Calculated properties

Formula  Symmetry  Case  Theory  Remark  Highest phonon wavenumber at q = 0 (without LO–TO splitting) [cm⁻¹]  measured
LaCoO2Te  Pmm2, no. 25  -  CHGNet 0.3.0 (machine-learned potential)  doubtful: it relaxed to a cell whose proportions differ from the given one's by over 8%; without LO-TO splitting  375  -
rock-salt InSb  Fm-3m, no. 225  biaxial ε∥ = +1.5%, (001) plane  DFT-PBEsol  without LO-TO splitting  121  unstrained InSb (zinc blende, F-43m): highest zone-centre phonon 180 cm⁻¹ (Raman spectroscopy)
alpha-quartz SiO2  -  uniaxial strain ε = +3% along [1-100]  non-SCC DFTB (tight binding)  without LO-TO splitting  1191  unstrained SiO2 (P3221): highest zone-centre phonon 1157 cm⁻¹ (1.5 K, infrared reflectivity fit)
B2 ThSb  -  -  PET-OMat-S (machine-learned potential)  without LO-TO splitting  112  -